Computed values

| formula | symmetry | case | functional | remark | theoretical min. direct gap [eV] | measured |
|---|---|---|---|---|---|---|
| ice XI (H2O) | - | - | rev-vdW-DF2 | - | 5.495 | H2O (ice, P63/mmc): optical gap 7.4 eV (ultraviolet absorption edge) |
| YScAl2O6 | #164 | -2.4% biaxial strain in the (10-10) plane | PBEsol | - | 4.286 | - |
| wurtzite ZnO | #186 | +1% uniaxial strain along [0001] | HSE06@PBE | - | 2.419 | unstrained ZnO (P63mc): band gap 3.34 eV |
| SrMg2As2 | #164 | - | PBEsol | - | 1.539 | - |
| GaAlAs2 | #156 | - | PBE+D3(BJ) | - | 0.769 | - |
| InGa2AlSb4 | #25 | -1.5% uniaxial strain along [100] | PBEsol+D3(BJ) | doubtful: the gap is so narrow that the bands may be crossed or inverted | 0.084 | - |
| MgCdTe2 | #115 | -2.4% uniaxial strain along [001], other dimensions held | PBEsol | - | 1.580 | - |
| bromellite (BeO) | - | +3% uniaxial strain along [11-20], other dimensions held | r2SCAN | - | 8.027 | unstrained BeO (wurtzite, P63mc): band gap 10.6 eV |
| W3S4Se2 | - | two-dimensional crystal, +2.4% biaxial strain in its plane | HSE06@PBE | - | 1.964 | - |
| K2O | #225 | - | PBE0@PBE | - | 4.986 | - |
| WMoS4 | #164 | - | PBE0@PBE | - | 2.910 | Mo0.5W0.5S2 (alloy, P63/mmc): smallest direct gap 1.86 eV (300 K, A exciton transition energy, exciton binding not added) |
| Au2S | #224 | - | PBEsol | - | 1.940 | - |
| cubic InAs | #216 | - | PBEsol0 | - | 0.704 | band gap 0.36 eV (zinc blende) |
| CsPbF3 | #38 | - | LDA | - | 2.982 | - |
| InAlN2O8 | #5 | - | B3LYP | - | 5.489 | - |
| cotunnite HfO2 | Pnma | -0.75% biaxial strain in the (100) plane | PBE | - | 3.304 | unstrained HfO2 (phase not stated): smallest direct gap 5.9 eV |
| Mg4Se3Te | #156 | - | PBEsol | - | 1.587 | - |
| SiO2 | #180 | - | PBEsol | - | 5.718 | SiO2 (P42/mnm): optical gap 8.75 eV (single crystal, 290 K, optical absorption threshold) |
| Ga2PAs | #156 | - | B3PW91 | - | 1.798 | GaP0.5As0.5 (alloy, F-43m): smallest direct gap 2.04 eV (polycrystal, 1e+17 carriers per cm³, 300 K, electroreflectance) |
| In2PAs | #115 | - | HSE06 | - | 0.717 | - |
| NbN | #109 | - | PBE | - | 0.653 | - |
| SiGe3 | #156 | - | PBEsol | doubtful: the gap is so narrow that the bands may be crossed or inverted | 0.027 | - |
| SrGeO3 | #155 | - | HSE06@PBE | - | 3.007 | SrGeO3 (cubic perovskite, Pm-3m): smallest direct gap 3.5 eV |
| Ag2MgHgAs2S6 | #1 | -1.5% uniaxial strain along [100] | HSE06+D3(BJ) | - | 2.556 | - |